First-principles data

1. L10 ZnPt, at the lattice parameters of FePt: SCAN computed band gap 0.0 eV
2. Mn₂Cu₃Ni₃ in P4̄m2: PBE maximum spin magnetic moment on a single atom 3.590 Bohr magnetons
3. TiMoC in P3m1, uniaxial strain ε = +1% along [0001]: PBEsol average lateral strain -0.201 %
4. ordered PbHf₀.₅Ti₀.₅O₃ in R3m: PBEsol conduction-band effective mass 1.14 m_0
5. BeLa2Sb2Te in P-6m2: PET-OMat-S (machine-learned potential) lowest zone-center optical phonon frequency (negative if imaginary) 22.86 cm^-1
6. ordered Ge₁.₅Si₁.₅N₄ in Cc, sheared by +1.5% between the [010] and [001] axes: PBEsol mean distance to the closest neighbouring atom 1.769 angstrom, smallest first-neighbour distance of silicon 1.737 angstrom, d_max from Si to its first coordination shell 1.786 angstrom
7. ordered KTa₀.₅Nb₀.₅O₃ in R3m: LDA (remark: doubtful: it includes the strain energy of another functional's geometry) ΔEf -2.9 eV per atom
8. ordered Mg₀.₇₅Zn₀.₂₅S₀.₇₅Se₀.₂₅ in Pmm2: PW91 (remark: doubtful) hole effective mass (harmonic mean over directions) 0.627 m_0
9. R-niobium pentoxide in C2/m, under biaxial strain of +1% in the (001) plane: SevenNet-0 (machine-learned potential) volume per atom 15 Å^3/atom; vs measured: unstrained Nb2O5 (C2/m): volume = 14.64 Å³/atom (diffraction)
10. HfSi₃C₄ in P3m1: MACE-MPA-0 (machine-learned potential) ΔEf -0.1 eV per atom
11. Sc₂InN₃ in P3̄m1, under biaxial strain of -2% in the (101̄0) plane: PET-OMAD-S (machine-learned potential) strain-induced change in total energy 12.49 meV/atom, half-trace of the in-plane stress tensor (compression negative) -8.870 GPa
12. CsI in Fm-3m: r2SCAN volume per atom 59 Å^3/atom; vs measured: CsI (Pm-3m): volume = 47.62 Å³/atom (diffraction)
13. Al3As2Sb in P3m1, +1.5% shear strain between [11-20] and [1-100]: PBEsol mean distance to the closest neighbouring atom 2.491 angstrom, smallest first-neighbour distance of arsenic 2.461 angstrom, d_max from As to its first coordination shell 2.512 angstrom
14. SnSi3C2Ge2 in P3m1: rev-vdW-DF2 D(E) averaged from about 0.2 eV below to about 0.2 eV above EF 0.201 states/eV per atom
15. W3MoS8 in Imm2, -1.6% biaxial strain in the (010) plane: PBE+D3(BJ) volume per atom 17 Å^3/atom
16. 6H-ZnS in P63mc, started as P63mc (form 2): PBEsol (remark: doubtful: it includes the strain energy of another functional's geometry) ΔE relative to P63mc (form 1) -0.23 meV/atom